Calculated properties

compound	space group	system	method	remark	result	lab value
GeScInSe4	I-4m2	-	PBEsol	-	a 5.473 Å; length of lattice vector c 10.94 Å; crystallographic density D<sub>x</sub> 5.555 g/cm³; mean NN distance 2.694 Å; shortest In–neighbor distance in the first coordination shell 2.737 Å; distance from In to its farthest first-shell neighbor 2.782 Å	-
monoclinic In<sub>2</sub>Ga<sub>3</sub>AlAs<sub>6</sub>	Cm	(001)-plane biaxial strain: +1.5%	PBEsol	-	a 15.46 Å; b 4.152 Å; length of lattice vector c 9.677 Å; crystallographic density D<sub>x</sub> 5.092 g/cm³; mean NN distance 2.491 Å; shortest In–neighbor distance in the first coordination shell 2.589 Å	-
WMoS<sub>4</sub>	-	nanosheet, +1.5% in-plane uniaxial strain perpendicular to the shortest lattice vector	PBEsol	-	a 3.138 Å; b 5.736 Å; mean NN distance 2.402 Å; vertical height h between the lowest and highest atoms 3.454 Å; shortest Mo–neighbor distance in the first coordination shell 2.373 Å; distance from Mo to its farthest first-shell neighbor 2.763 Å	-
Nb2Si3C5	R3m	-	PBEsol	-	a 3.167 Å; length of lattice vector c 40.55 Å; crystallographic density D<sub>x</sub> 4.670 g/cm³; mean NN distance 1.946 Å; shortest Si–neighbor distance in the first coordination shell 1.898 Å; distance from Si to its farthest first-shell neighbor 1.926 Å	-
Co2Pd	Immm	-	PBEsol	-	a 2.589 Å; b 3.495 Å; length of lattice vector c 7.913 Å; crystallographic density D<sub>x</sub> 10.40 g/cm³; mean NN distance 2.487 Å; shortest Pd–neighbor distance in the first coordination shell 2.549 Å	-
tetragonal Ba<sub>2</sub>SrTi<sub>3</sub>O<sub>9</sub>	P4mm	-	PBEsol	-	a 3.939 Å; length of lattice vector c 11.96 Å; crystallographic density D<sub>x</sub> 5.814 g/cm³; mean NN distance 2.085 Å; shortest O–neighbor distance in the first coordination shell 1.835 Å; distance from O to its farthest first-shell neighbor 1.974 Å	-
GaAl4As5	R3m	-1% biaxial strain in the (11-20) plane	PBEsol	-	a 3.992 Å; length of lattice vector c 48.67 Å; crystallographic density D<sub>x</sub> 4.063 g/cm³; mean NN distance 2.442 Å; shortest As–neighbor distance in the first coordination shell 2.438 Å; distance from As to its farthest first-shell neighbor 2.454 Å	-
rhombohedral Cd<sub>2</sub>HfTiO<sub>6</sub>	R3	(0001)-plane biaxial strain: +1%	PBEsol	-	a 5.492 Å; length of lattice vector c 13.78 Å; crystallographic density D<sub>x</sub> 7.571 g/cm³; mean NN distance 2.030 Å; shortest Cd–neighbor distance in the first coordination shell 2.215 Å; distance from Cd to its farthest first-shell neighbor 2.499 Å	-
tetragonal V<sub>2</sub>Se<sub>5</sub>	I4/mmm	P = 3 GPa	PBEsol	-	a 6.374 Å; length of lattice vector c 10.85 Å; crystallographic density D<sub>x</sub> 3.742 g/cm³; mean NN distance 2.266 Å; minimum distance from V to any other atom 2.208 Å	-
trigonal LaY	P3m1	-	r2SCAN	-	a 3.698 Å; length of lattice vector c 11.88 Å; crystallographic density D<sub>x</sub> 5.379 g/cm³; mean NN distance 3.616 Å; shortest Y–neighbor distance in the first coordination shell 3.563 Å; distance from Y to its farthest first-shell neighbor 3.699 Å	-
ferruccite (sodium fluoroborate)	-	(100)-plane biaxial strain: +0.5%	PBEsol	-	a 6.825 Å; b 6.202 Å; length of lattice vector c 6.884 Å; crystallographic density D<sub>x</sub> 2.503 g/cm³; mean NN distance 1.559 Å; shortest F–neighbor distance in the first coordination shell 1.404 Å	NaBF4 (Cmcm): a = 6.842, b = 6.272, c = 6.795 Å (293 K, synchrotron powder XRD, on the paper's own axes); unstrained NaBF4 (Cmcm): density 2.47 g/cm³ (293.15 K)
CoAu2Ag	I4/mmm	-	PBE	-	a 4.191 Å; length of lattice vector c 14.99 Å	-
Ge2InSbTe5	P3m1	-	rev-vdW-DF2	-	a 4.243 Å; length of lattice vector c 17.23 Å; crystallographic density D<sub>x</sub> 6.307 g/cm³; mean NN distance 2.933 Å; shortest In–neighbor distance in the first coordination shell 2.932 Å; distance from In to its farthest first-shell neighbor 3.132 Å	Ge2InSbTe5 (trigonal, P-3m1): density 6.4356 g/cm³ (X-ray density from lattice parameters)
orthorhombic WTa<sub>3</sub>O<sub>8</sub>	Pmmm	uniaxial strain ε = +1.6% along [100]	PBE	-	a 2.891 Å; b 7.029 Å; length of lattice vector c 7.044 Å; crystallographic density D<sub>x</sub> 9.914 g/cm³; mean NN distance 2.023 Å; shortest Ta–neighbor distance in the first coordination shell 2.019 Å	-
orthorhombic WMoSe<sub>4</sub>	Pmma	(001)-plane biaxial strain: +1%	PBE+D3(BJ)	-	a 12.89 Å; b 3.312 Å; length of lattice vector c 5.665 Å; crystallographic density D<sub>x</sub> 8.183 g/cm³; mean NN distance 2.528 Å; shortest Mo–neighbor distance in the first coordination shell 2.530 Å	-
Y2Cl3	C2/m	+3.6% biaxial strain in the (001) plane	PBE	doubtful	a 16.26 Å; length of lattice vector c 10.30 Å	Y2Cl3 (C2/m): a = 15.144, b = 3.825, c = 10.077 Å (powder, Guinier X-ray diffraction, on the paper's own axes)